Simulation summary

With PBEsol, we obtain for Ti2CoCu (P4/mmm, #123) (remark: doubtful) a maximum local spin moment of 0.490 μB.

With rev-vdW-DF2, we obtain for MnSiCl6 (R3, #146) a maximum local spin moment of 4.384 μB.

Calculations on MgCoTi2O6 (R3) with PBE+U (remark: doubtful: the run may have ended in a false, metastable or unconverged electronic or spin state) yield a maximum local spin moment of 2.637 μB.

With PBEsol, we obtain for KNaFeF4 (Amm2, #38) (remark: doubtful) a maximum local spin moment of 3.235 μB.

Calculations on HfTi2VO8 (Cm, #8) (biaxially strained by +3% in the (001) plane, cell otherwise fixed) with PBE yield a maximum local spin moment of 0.970 μB and a direction-averaged in-plane stress σip (positive for tension) of 9.285 GPa.

Calculations on Bi2RuFeO6 (R3, #146) with HSEsol (remark: not the ground state) yield a maximum local spin moment of 1.188 μB.

Calculations on CaMn2Sb2 (P-3m1, #164) (-2.4% biaxial strain parallel to (0001)) with PBEsol yield a maximum local spin moment of 3.556 μB, an elastic strain energy of 6.660 meV atom⁻¹ and a direction-averaged in-plane stress σip (positive for tension) of -1.696 GPa. Experimentally, unstrained CaMn2Sb2 (trigonal CaAl2Si2-type, P-3m1) has an ordered moment of 2.8 μB (for Mn, neutron diffraction).

With r2SCAN, we obtain for La2FeAlO6 (Fm-3m, #225) (under 5 GPa) a maximum local spin moment of 3.889 μB.

With vdW-DF, we obtain for manganese monoselenide (R-3m, #166) (-1% biaxial strain parallel to (0001)) a maximum local spin moment of 4.337 μB.

Calculations on Na2LiNiO3 (P42/mnm) with PBE+U yield a maximum local spin moment of 1.060 μB.

Calculations on Cs2K2Mn3O6 (C2/m, #12) with PBE+U yield a maximum local spin moment of 3.710 μB.

With r2SCAN, we obtain for Na6MnO5 (I4mm) a maximum local spin moment of 2.890 μB.